{"compound": "BaS2", "space_group": "Cmcm", "system": "(001) surface, 12.0 Å film", "method": "RPBE", "theoretical direct band gap [eV]": 1.735}
{"compound": "ZrNb2", "space_group": "Fmmm, no. 69", "system": "(010) surface plane, slab thickness = 4.9 Å", "method": "DFT-PBE", "average nearest-neighbor distance ⟨dNN⟩ [Å]": 2.802, "film thickness measured between the outermost atomic centers [Å]": 2.470, "min. internuclear distance [Å]": 2.719}
{"compound": "AuInSe2", "space_group": "R3m, no. 160", "method": "PET-OMAD-S (machine-learned potential)", "atomic volume [Å³ per atom]": 27.2}
{"compound": "β-Ag2Te", "space_group": "P21/c, no. 14", "system": "(001) surface plane, slab thickness = 15.5 Å", "method": "DFT-PBE", "remark": "doubtful", "density of electronic states g(E) within roughly 0.2 eV on either side of the Fermi level [states/eV per atom]": 0.046}
{"compound": "TaMo5", "space_group": "Cmmm, no. 65", "method": "DFT-PBEsol", "density of electronic states g(E) within roughly 0.4 eV on either side of the Fermi level [states/eV per atom]": 0.541}
{"compound": "TiCrN2", "space_group": "P4/mmm, no. 123", "system": "(110) surface plane, slab thickness = 6.2 Å", "method": "DFT-PBEsol", "density of electronic states g(E) within roughly 0.2 eV on either side of the Fermi level [states/eV per atom]": 0.508, "spin polarisation in the vicinity of the Fermi level [%]": 42.60, "highest spin magnetic moment among all atomic sites [Bohr magnetons]": 2.350}
{"compound": "NbCoPb", "space_group": "F-43m", "method": "DFT-PBEsol", "lowest zone-center optical phonon frequency (negative if imaginary) [cm-1]": 182.7}
{"compound": "Ga4PN3", "space_group": "P3m1, no. 156", "method": "DFT-PBE", "enthalpy of formation [eV per atom]": -0.25}
{"compound": "SnSi3", "space_group": "Fmm2", "system": "(010) surface, 9.7 Å film, hydrogen-capped", "method": "HSE06@PBE", "ionization energy [eV]": 4.82}
{"compound": "WSSe", "space_group": "Cm, no. 8", "system": "S_Se^0 (site 1 of 4), simulation box of 24 atoms", "method": "PBE+D3(BJ)", "avg. 1NN radial relaxation around the defect (+ outward, − inward) [Å]": -0.024, "largest displacement of a host atom [Å]": 0.024}
{"compound": "ZnGeN2", "space_group": "R3m, no. 160", "system": "(11-20) surface plane, slab thickness = 9.7 Å", "method": "BLYP", "remark": "doubtful: it includes the strain energy of another functional's geometry", "γ_surf [J/m^2]": 1.01}
{"compound": "SnC", "space_group": "R3m", "system": "neutral Sn vacancy (site 4 of 4), 32-atom cell", "method": "DFT-r2SCAN", "density of electronic states g(E) within roughly 0.4 eV on either side of the Fermi level [states/eV per atom]": 0.214}
{"compound": "Rh", "system": "(111)-oriented film, thickness of about 9 Å, with substitution of the outermost Rh by Pt", "method": "revPBE", "density of electronic states g(E) within roughly 0.2 eV on either side of the Fermi level [states/eV per atom]": 1.649}
{"compound": "Mg2AsI", "space_group": "P3m1, no. 156", "system": "(11-20) surface plane, slab thickness = 8.2 Å", "method": "HSE06@PBE", "electron affinity [eV]": 3.36}
{"compound": "CdHg3Te4", "space_group": "Pm-3m, no. 221", "method": "DFT-PBE", "remark": "doubtful: it includes the strain energy of another functional's geometry", "ΔE_mix vs. Fm-3m CdTe and Fm-3m HgTe [meV atom⁻¹]": 0.708}
{"compound": "Pb3Sn2S2Se3", "space_group": "R-3m, no. 166", "system": "(11-20) surface plane, slab thickness = 8.6 Å", "method": "HSEsol", "theoretical direct band gap [eV]": 1.595}
{"compound": "Ge2TeSSe2", "system": "S_Ge^0 (next to 2 S and 4 Se) in a sheet, 36-atom simulation cell, with respect to the elemental phases", "method": "DFT-PBE", "formation energy [eV]": 1.68}
{"compound": "AgGaAsBr", "space_group": "Cc", "method": "optB88-vdW", "theoretical band gap [eV]": 0.00}
{"compound": "B2 NiAl", "space_group": "Pm-3m", "system": "(110) surface, 8.2 Å film", "experimental value": "work function = 4.81 eV (CsCl structure (B2), (110) face, photoemission low-energy cutoff)", "method": "optB86b-vdW", "vacuum work function [eV]": 4.91}
{"compound": "wurtzite ZnTe", "space_group": "P63mc, no. 186", "system": "Ga_Zn, +1% equibiaxial strain parallel to (0001), Ga doping level 5.56%", "method": "DFT-PBE", "remark": "doubtful", "total spin moment per cell [Bohr magnetons]": 0.248, "highest spin magnetic moment among all atomic sites [Bohr magnetons]": 0.044}
{"compound": "GaAl3N4", "space_group": "Cm, no. 8", "system": "(010) surface plane, slab thickness = 7.8 Å", "experimental value": "GaAl3N4 (alloy, P63mc): band gap = 5.2 eV (film, doped, 295 K, photoluminescence)", "method": "HSE06@PBE", "theoretical direct band gap [eV]": 3.739}
{"compound": "SbScSe2Te", "space_group": "R3m", "system": "Br substituting for Te, 1 in 7", "method": "DFT (LDA)", "theoretical largest energy gap near the Fermi level [eV]": 0.434, "theoretical HOMO-LUMO energy gap ΔEHL [eV]": 0.000}
{"compound": "ZrSn3S8", "space_group": "R-3m, no. 166", "method": "SevenNet-0+D3(BJ) (machine-learned potential)", "arithmetic mean of the Voigt and Reuss shear moduli [GPa]": 19.60, "VRH Young's modulus [GPa]": 50.24, "elastic constant C11 [GPa]": 71.46, "elastic constant C12 [GPa]": 26.98, "elastic constant C13 [GPa]": 20.92, "elastic constant C33 [GPa]": 65.63}
{"compound": "BaScO2I", "space_group": "Cmcm, no. 63", "system": "V_Ba^0, 30-atom simulation cell, with respect to the elemental phases", "method": "r2SCAN+rVV10", "remark": "doubtful: it includes the strain energy of another functional's geometry", "formation energy [eV]": 9.81}
{"compound": "rock-salt RbH", "space_group": "Fm-3m", "system": "(110) surface, 12.6 Å film", "method": "DFT-PBE", "ionization energy [eV]": 3.17}
{"compound": "L21 LuAu2In", "system": "V_In^0, simulation box of 32 atoms", "method": "DFT-PBEsol", "density of electronic states g(E) within roughly 0.4 eV on either side of the Fermi level [states/eV per atom]": 0.409}
{"compound": "Mg3Zn2O5", "system": "(100) film, about 13 Å thick ({211} on the underlying cubic axes), with Cd for the outermost Zn", "method": "DFT-r2SCAN", "vacuum work function [eV]": 5.28}
{"compound": "Al6As2PSb3", "space_group": "Cm", "system": "(010) surface, 18.7 Å film", "method": "PW91", "remark": "doubtful: it includes the strain energy of another functional's geometry", "γ_surf [J/m^2]": 0.55}
{"compound": "NiMoP2", "space_group": "P63/mmc, no. 194", "system": "(11-20) surface plane, slab thickness = 6.6 Å", "method": "DFT-PBEsol", "γ_surf [J/m^2]": 2.21}
{"compound": "NbSe2", "system": "neutral Nb vacancy in a sheet, 36-atom cell, Nb-rich", "method": "DFT-PBEsol", "remark": "doubtful", "formation energy [eV]": 4.00}
{"compound": "pre-perovskite PbTiO3", "space_group": "I4/m, no. 87", "system": "vanadium atom occupying a Ti lattice site, x_V = 25%", "method": "DFT-PBE", "length of lattice vector a [Å]": 12.62, "c [Å]": 3.803, "⟨d⟩ from the doped site to its 4 NNs [Å]": 1.882, "ΔV_atom/V_atom [%]": -0.959}
{"compound": "Zn2Ti3O8", "space_group": "R-3m, no. 166", "system": "(0001) surface plane, slab thickness = 14.1 Å", "method": "DFT-PBEsol", "γ_surf [J/m^2]": 0.30}